| crystal | space group | system | method | result | observed |
|---|---|---|---|---|---|
| GaAl3N4 | P3m1 | +3% biaxial strain in the (0001) plane | mBJ | calculated minimum vertical band gap 4.128 eV | Al0.75Ga0.25N (alloy, wurtzite, P63mc): band gap 5.25 eV (film, 300 K, deep-UV photoluminescence) |
| rhombohedral AsScSeTe2 | R3m | - | PET-OMAD-S+D3(BJ) (machine-learned potential) | K_0 60 GPa | - |